Calculated properties

We ran WC on Ba2RuTaO6 in #225 (uniaxial strain ∥ [001]: +3%) and found that its calculated Eg is 0.00 eV.
When NaLiNb2O6 in R3 (+0.5% biaxial strain in the (0001) plane) is calculated with PBE, the lattice strain perpendicular to the (0001) planes is -0.255 %.
Measurements on MoIr (Pmma) find a volume of 14.64 Å³/atom (diffraction). We ran PBE on MoIr in #187 and found that its volume is 15.0 Å3/atom.
We ran SevenNet-l3i5 (machine-learned potential) on Sr2Co5Cd5 in #187 (remark: without LO-TO splitting) and found that its ω_max(Γ) is 315 cm-1.
As measured, unstrained LiBiO3 (Pccn) has an optical gap of 1.63 eV (diffuse reflectance). We ran PBE on lithium bismuthate (LiBiO3) in #148 (lattice parameters set to LiNbO3 values) and found that its calculated Eg is 1.47 eV.
When Na2CsScF6 in #87 is calculated with MS2 (remark: doubtful: it includes the strain energy of another functional's geometry), the heat of formation is -3.03 eV per atom.
When rhombohedral antimony in #166 is calculated with PBE+D3(BJ) (remark: doubtful), the density of states within about 0.4 eV of the Fermi energy is 0.183 states/eV per atom.
As measured, BN (hexagonal (h-BN), P63/mmc) has a smallest direct gap of 6.4 eV (film, 300 K, photocurrent spectroscopy). When h-BN in P63/mmc is calculated with GW (G0W0@PBE), the calculated minimum direct band gap is 5.145 eV.
Experimentally, GaP (F-43m) at ambient pressure has a density of 4.13 g/cm³ (theoretical density). We ran LDA on GaP in R-3m (at 8 GPa) and found that its length of lattice vector a is 3.695 Å, its length of lattice vector c is 18.46 Å, its density is 4.598 g/cm^3, its mean nearest-neighbor separation is 2.220 Å, its shortest Ga nearest-neighbour distance is 2.287 Å and its longest Ga bond length in the first coordination shell is 2.350 Å.
When a sheet of GaS is calculated with PBE, the CBM depth below vacuum is 3.83 eV.
When cubic NaTaO3 in Pm-3m (+3% biaxial strain in the (001) plane) is calculated with r2SCAN (remark: doubtful), the electron effective mass is 0.44 m_e.
When BeSiP2 in #187 is calculated with rev-vdW-DF2, the calculated Eg is 0.00 eV.
When HgMg4Te5 in #82 is calculated with vdW-DF-cx, the direction-averaged hole mass mh (harmonic mean) is 0.355 m_e.
We ran optB86b-vdW on Ru3PtNiSi5 in #99 (remark: doubtful: it includes the strain energy of another functional's geometry) and found that its heat of formation is -0.43 eV per atom.
We ran PBE+D3(BJ) on BaAl4 in I4/mmm and found that its volume is 22.9 Å3/atom.
When unstrained ZnS (zincblende, F-43m) is measured, the bulk modulus is 77 GPa. When zinc sulfide (ZnS) in #216 (lattice parameters set to ZnSe values) is calculated with Stillinger-Weber (force field), the bulk modulus K is 65 GPa.
When In2AlN2As in #6 is calculated with PET-OMat-S (machine-learned potential), the lowest zone-center optical phonon frequency (negative if imaginary) is 40.73 cm-1.
We ran LDA on lithium indium oxide (LiInO2) in #129 and found that its single-crystal elastic constant C33 is 269.8 GPa and its single-crystal elastic constant C44 is 29.42 GPa.
When a two-dimensional (2D) nanosheet of SnSSe is calculated with PBE, the length of lattice vector a is 3.782 Å, the lattice constant b is 6.534 Å, the mean nearest-neighbor separation is 2.647 Å and the out-of-plane distance between the outermost atoms is 3.252 Å.
We ran PET-OMat-S (machine-learned potential) on K2NaScF6 in #123 (biaxially strained by +1.6% in the (110) plane) and found that its strain energy is 2.304 meV per atom and its avg. in-plane stress (+ = tension) is 1.373 GPa.
When GeS (Pnma) is measured, the smallest direct gap is 1.6 eV (single crystal, room-temperature absorption). When orthorhombic germanium monosulfide in #62 is calculated with GW (G0W0@PBEsol), the calculated minimum direct band gap is 1.528 eV.
When WMoSe3Te in P3m1 is calculated with GW (G0W0@LDA) (remark: doubtful), the calculated Eg is 0.94 eV.
Experiment gives unstrained NiSe (NiAs type (β), P63/mmc) a = 3.67, c = 5.34 Å (X-ray powder diffraction). Experiment gives unstrained NiSe (hexagonal, P63/mmc) a density of 7.2 g/cm³ (298 K). When hexagonal NiSe in P63/mmc (+2% biaxial strain in the (11-20) plane) is calculated with LDA, the length of lattice vector a is 3.654 Å, the length of lattice vector c is 5.141 Å, the density is 7.865 g/cm^3, the mean nearest-neighbor separation is 2.433 Å, the shortest Ni nearest-neighbour distance is 2.433 Å and the longest Ni bond length in the first coordination shell is 2.571 Å.
We ran rev-vdW-DF2 on TaAl in #65 and found that its density of states within about 0.2 eV of the Fermi energy is 0.370 states/eV per atom.
We ran r2SCAN on rutile ruthenium dioxide (biaxially strained by +2.4% in the (001) plane) (remark: doubtful) and found that its strain energy is 14.92 meV per atom.
Experimentally, LaCoO3 (Pm-3m) at ambient pressure has a volume of 11.15 Å³/atom (diffraction). When cubic lanthanum cobaltite (under 10 GPa pressure) is calculated with r2SCAN, the volume is 10.5 Å3/atom.
When GeSi3O8 in R3m is calculated with rigid-ion Morse (force field), the volume is 17.9 Å3/atom.
We ran MACE-MPA-0 (machine-learned potential) on titanium orthosilicate (TiSiO4) in #65 and found that its lowest zone-center optical phonon frequency (negative if imaginary) is 174.7 cm-1.
When a two-dimensional (2D) nanosheet of bismuth telluride (Bi2Te3) (biaxially strained in plane by +0.75%) is calculated with PBE, the VBM depth below vacuum is 5.46 eV.
We ran MACE-MPA-0 (machine-learned potential) on SnSi5 in Imm2 and found that its volume is 22.8 Å3/atom.
Experiment gives InAs (F-43m) a highest zone-centre phonon of 217 cm⁻¹ (at room temperature, by Raman scattering). We ran PBEsol on rock-salt indium arsenide (remark: without LO-TO splitting) and found that its ω_max(Γ) is 124 cm-1.
When HfW in #221 (ε_biax = +2.4% in the (110) plane, all other strains zero) is calculated with LDA (VWN), the density of states within about 0.2 eV of the Fermi energy is 1.632 states/eV per atom and the average band velocity magnitude at EF is 4.844 10⁵ m/s.